Calculated properties

Formula, Symmetry, Case, Theory, Mean atomic volume [A^3/atom], measured
PbF3, "R-3m, #166", -, r2SCAN+rVV10, 14.4, -
LuFe4Sn, F-43m, -, DFT (r2SCAN), 15.7, -
Na2Cr2O7, "C2, #5", -, DFT-PBE, 24.1, Na2Cr2O7 (P-1): volume 14.97 Å³/atom (diffraction)
MnF2, "P-1, #2", -, r2SCAN+U, 13.3, MnF2 (P42/mnm): volume 13.10 Å³/atom (diffraction)
TbIrBi, "P63mc, #186", -, DFT (r2SCAN), 23.1, -
SrIn2P2, "P63/mmc, #194", -, HSEsol, 25.5, "volume 25.86 Å³/atom (90 K, diffraction)"
CuZn3AlTe5, "C2221, #20", -, DFT (r2SCAN), 28.1, -
RbScF4, "P21/m, #11", -, r2SCAN+rVV10, 17.2, -
H3SiAsO6, "P63, #173", -, r2SCAN+rVV10, 8.2, -
LaHf2TaN5, Cmcm, -, DFT-PBE, 12.9, -
SbTeI, "C2/m, #12", -, rev-vdW-DF2, 35.5, volume 34.63 Å³/atom (diffraction)
antiperovskite K3OI, -, -, r2SCAN+rVV10, 28.9, volume 29.49 Å³/atom (diffraction)
Fe(BF4)F, P4/n, -, r2SCAN+U, 11.6, -
NaLiSiO3, "P21, #4", -, DFT (r2SCAN), 11.1, -
CuAlSeS, "Pnma, #62", -, DFT-PBE, 23.4, -
Mg2Hf3Ta2O13, "P-1, #2", treated as non-magnetic, hybrid DFT (HSE06), 13.8, -
Hf4Ta2N5, "R-3m, #166", -, DFT (r2SCAN), 12.1, -
Sr2Pd3Si5, "Ibam, #72", -, DFT (r2SCAN), 18.3, -
K2PtS2, Immm, -, DFT (r2SCAN), 24.2, volume 23.82 Å³/atom (diffraction)
Ni3S2Br2, "P63mc, #186", -, r2SCAN+rVV10, 17.6, -
Cs4K3NiO2(O2)3, "P-1, #2", -, r2SCAN+U, 21.9, -
NaLaS2, "R-3m, #166", -, r2SCAN+rVV10, 25.6, -
Hf4Cu2Al, "Cmmm, #65", -, DFT (r2SCAN), 17.8, -
Hg3F7, "C2/m, #12", -, DFT (r2SCAN), 14.9, -